First-principles data

## Zr₃Sc [Pm3̄m, no. 221], +1.12% shear deformation between [110] and [001]
DFT-PBEsol results
remark: doubtful: it includes the strain energy of another functional's geometry
ΔE vs. the undeformed cell: 0.387 meV/atom

## SnSi3C2Ge2 [Pmm2], +2.4% biaxial strain in the (001) plane, other dimensions held
DFT-r2SCAN results
remark: doubtful
ΔE vs. the undeformed cell: 13.60 meV/atom

## CdZnO₂ [P3m1, no. 156], +3% shear deformation between [0001] and [11̄00]
PBE0 results
remark: doubtful: it includes the strain energy of another functional's geometry
ΔE vs. the undeformed cell: 1.002 meV/atom

## GeSiO₄ [Cmmm, no. 65], at the lattice parameters of SnSiO₄
DFT-r2SCAN results
remark: without LO-TO splitting
ω_max(Γ): 739 1/cm

## rock-salt GeS [Fm-3m]
DFT-PBE results
volumetric mass density: 4.343 g/cm3
nearest-neighbor distance averaged over all atoms: 2.715 angstrom
unit cell dimension a: 5.430 angstrom
average of the 6 shortest interatomic distances from the S site: 2.715 angstrom
lab value: GeS (amorphous): density = 3.31 g/cm³ (red-brown form, specific gravity)

## SnAu [P6₃/mmc, no. 194]
DFT-PBEsol results
formation energy: -0.04 eV/atom
lab value: formation enthalpy = -0.158 eV per atom (at 273 K, by metal solution calorimetry)

## Cd3Hg2S3Se2 [R3m]
DFT-r2SCAN results
min. optical phonon freq. at Γ (imag. as negative): 16.23 1/cm

## high quartz (silicon dioxide)
DFT-r2SCAN results
remark: doubtful: it includes the strain energy of another functional's geometry
energy relative to the Cmcm phase: -12.66 meV/atom

## molybdenum(VI) oxide (MoO₃), nanosheet
DFT-PBEsol results
unit cell dimension a: 3.672 angstrom
cell length b: 3.853 angstrom
nearest-neighbor distance averaged over all atoms: 1.760 angstrom
vertical distance between the top and bottom atoms: 6.276 angstrom

## Sn₄C₃Ge [P4̄m2, no. 115]
DFT-PBEsol results
volumetric mass density: 6.516 g/cm3
nearest-neighbor distance averaged over all atoms: 2.259 angstrom
unit cell dimension a: 3.719 angstrom
length of lattice vector c: 10.75 angstrom
Sn-site bond distance averaged over the first neighbor shell: 2.219 angstrom

## TiSiC2 [P63mc]
MACE-MPA-0 (machine-learned potential) results
min. optical phonon freq. at Γ (imag. as negative): 115.9 1/cm

## In₄AuSb₅ [Cm, no. 8]
DFT-PBE results
volumetric mass density: 5.980 g/cm3
nearest-neighbor distance averaged over all atoms: 2.801 angstrom
unit cell dimension a: 15.47 angstrom
cell length b: 4.682 angstrom
length of lattice vector c: 11.36 angstrom
β angle of the conventional unit cell: 121.4 degrees

## SrScSn2Si2 [Amm2], -1% biaxial strain in the (001) plane
revTPSS results
average DOS within approximately ±0.2 eV of the Fermi level: 0.433 states/eV per atom

## In3P2As [I-4m2]
DFT-PBEsol results
remark: doubtful: the gap is so narrow that the bands may be inverted
directionally averaged hole effective mass (harmonic mean): 0.051 m₀

## Ba₃HfTi₂O₉ [Cmmm, no. 65], uniaxial strain ε = +2% along [100]
MACE-MPA-0 (machine-learned potential) results
ΔE vs. the undeformed cell: 4.187 meV/atom
uniaxial normal stress (compression negative): 4.846 GPa

## Ga₂InB₃As₆ [R3, no. 146], at p = 3 GPa
rev-vdW-DF2 results
average DOS within approximately ±0.4 eV of the Fermi level: 0.209 states/eV per atom